{"compound": "NaBF4", "space_group": "Pmn21, orthorhombic", "experiment": "NaBF4 (Cmcm): volume 12.11 Å³/atom (diffraction)", "method": "DFT (LDA)", "volume [Å3/atom]": 10.9}